DFT results

* orthorhombic yttrium sulfide (Y2S3) (space group Fddd), (001)-plane biaxial strain: +2%: hybrid DFT (HSE06) calculated direct gap Eg,dir 2.841 eV [expt.: unstrained Y2S3 (monoclinic, P21/m): band gap 2.58 eV]
* Ir2CoPdSi2 (space group P3m1), -1% biaxial strain in the (0001) plane: HSEsol magnetization M 0.32 μ_B/atom
* hexagonal Ni7Ta (space group P-6m2): DFT (r2SCAN) calculated energy band gap 0.00 eV
* monoclinic Ba2SbGeAs (space group P21/m): PET-OMat-S (machine-learned potential) formation enthalpy -0.79 eV atom⁻¹
* orthorhombic barium metaniobate (BaNb2O6) (space group Pmma), (010)-plane biaxial strain: +0.8%: PET-MAD-S 1.6+D3(BJ) (machine-learned potential) volume per atom 14.1 Å³/atom [expt.: unstrained BaNb2O6 (P21/c): volume 13.86 Å³/atom (diffraction)]
* triclinic Pt2Te2Se3S5 (space group P1): r²SCAN+rVV10 longest Pt bond length in the first coordination shell 2.547 Å
* orthorhombic AgS2TaO7 (space group Cmcm), (100)-plane biaxial strain: -1.6%: rev-vdW-DF2 volume per atom 13.6 Å³/atom
* trigonal VHf2S4Se2 (space group P3m1), with the lattice vectors of Mo2VS4Se2: rev-vdW-DF2 avg. NN distance rNN 2.476 Å, mean bond length between the Hf site and its 6 nearest neighbours 2.482 Å
* monoclinic Sn2TaS6 (space group C2/m): MS-PBEl DOS within ~0.2 eV of EF 0.179 states/eV per atom
* monoclinic SnCd6S3Se4 (space group Cm): DFT (PBEsol) mean bond length between the Cd site and its 6 nearest neighbours 2.783 Å
* tetragonal Sn2Cd2Se3Te (space group P4mm): DFT (r2SCAN) DOS within ~0.2 eV of EF 0.102 states/eV per atom
* trigonal Ga2In2SSe5 (space group P-3m1): BEEF-vdW (remark: without LO-TO splitting) highest phonon wavenumber at q = 0 (without LO–TO splitting) 235 cm^-1
* C5H4Br2OS2 (space group C2/c), at 2 GPa: HSE06+D3(BJ) calculated direct gap Eg,dir 3.396 eV, hole effective mass mh* harmonically averaged over directions 0.862 m0
* Cr3Si-type AlMo3, (111)-plane biaxial strain: +2.25%: CHGNet 0.3.0 (machine-learned potential) strain energy 7.144 meV per atom, average in-plane stress (tensile positive) 3.182 GPa
* orthorhombic SnY4PTe2 (space group Imma), C2/m configuration, 62% heteroatomic pairs: MACE-MPA-0 (machine-learned potential) formation enthalpy -1.25 eV atom⁻¹
* orthorhombic Pd5SrGe2 (space group Immm), (001)-plane biaxial strain: +1.2%: DFT (r2SCAN) cell length a 4.028 Å, lattice parameter b 7.273 Å, unit-cell parameter c 9.896 Å, theoretical density 8.762 g/cc, avg. NN distance rNN 2.545 Å, minimum first-shell distance around Sr 3.234 Å
* CO2 (space group P42/mnm), at 1 GPa: r²SCAN+D3(BJ) (remark: without LO-TO splitting) highest phonon wavenumber at q = 0 (without LO–TO splitting) 2373 cm^-1 [expt.: CO2 (alpha-CO2 (cubic), Pa-3): highest zone-centre phonon 2344 cm⁻¹ (film, 65 K, infrared transmission spectroscopy)]
* RbK5P2 (space group P3m1): PET-OMat-S (machine-learned potential) wavenumber of the lowest-lying optical phonon at the Brillouin zone centre (negative if imaginary) 48.88 cm^-1
* BaYAlO4 (space group Imma): vdW-DF-C09 (remark: doubtful: it includes the strain energy of another functional's geometry) formation enthalpy -3.29 eV atom⁻¹
* LuAlSi2 (space group P-3m1): MACE-MPA-0 (machine-learned potential) isotropic shear modulus μ (Hill approximation) 37.72 GPa, polycrystalline Young's modulus (Hill) 99.29 GPa, elastic stiffness c11 125.6 GPa, elastic stiffness c12 66.23 GPa, elastic stiffness c13 71.13 GPa, elastic stiffness c33 144.5 GPa
* orthorhombic C3H20N4S10 (space group Fmm2), pressure: 0.5 GPa: PBE0 calculated direct gap Eg,dir 3.225 eV
* PdSnF6 (space group R-3m): r²SCANh volume per atom 12.9 Å³/atom
* rhombohedral BeMgLi2N2 (space group R3m): DFT (r2SCAN) formation enthalpy -0.79 eV atom⁻¹
* cubic ZnRuBa2O6 (space group Fm-3m): hybrid DFT (HSE06) (remark: not the ground state; without LO-TO splitting) highest phonon wavenumber at q = 0 (without LO–TO splitting) 754 cm^-1